Calculated properties

We ran r²SCAN on trigonal Al3B7O12N2 (space group P3m1, #156) and found that its formation enthalpy is -2.55 eV per atom. We ran r²SCAN on monoclinic Mo2ZrO6 (space group P21/c, #14) and found that its formation enthalpy is -2.63 eV per atom. We ran r²SCAN on TiVCo (space group P4/nmm) and found that its formation enthalpy is -0.16 eV per atom. We ran r²SCAN on tetragonal Y2Si (space group I4/mcm, #140) and found that its formation enthalpy is -0.58 eV per atom. When triclinic InAg2LaO4 (space group P-1, #2) (no spin) is calculated with r²SCAN, the formation enthalpy is -1.75 eV per atom. When Nd2MgSnO6 (space group P21/c) is calculated with r²SCAN, the formation enthalpy is -3.04 eV per atom. When Zr3Se5 (space group P3m1) is calculated with r2SCAN+rVV10, the formation enthalpy is -1.59 eV per atom. When monoclinic CuS4O8As2F12 (space group P21/c, #14) is calculated with r2SCAN+rVV10, the formation enthalpy is -1.73 eV per atom. We ran r2SCAN+U on KBaMnFeVO5(PO4) (space group C2/m) and found that its formation enthalpy is -2.49 eV per atom. We ran r2SCAN+rVV10 on monoclinic SnAl2ZnO5 (space group C2/m, #12) and found that its formation enthalpy is -2.56 eV per atom. We ran r²SCAN on hexagonal CaS (space group P63/mmc, #194) and found that its formation enthalpy is -2.30 eV per atom. In experiments on CaS (Fm-3m), the formation enthalpy is -480 kJ/mol (298 K). We ran r²SCAN on monoclinic La2Ge2VN5 (space group C2, #5) and found that its formation enthalpy is -0.85 eV per atom. We ran r2SCAN+rVV10 on La2PdAg2Bi4 (space group P4/nmm) and found that its formation enthalpy is -0.67 eV per atom. We ran r²SCAN on GeNb2O5 (space group P1) and found that its formation enthalpy is -2.48 eV per atom. We ran r2SCAN+rVV10 on rhombohedral Ti2LiTe4 (space group R-3m, #166) and found that its formation enthalpy is -0.86 eV per atom. We ran r²SCAN on monoclinic ZnAu6Mn (space group P21/m, #11) and found that its formation enthalpy is -0.19 eV per atom.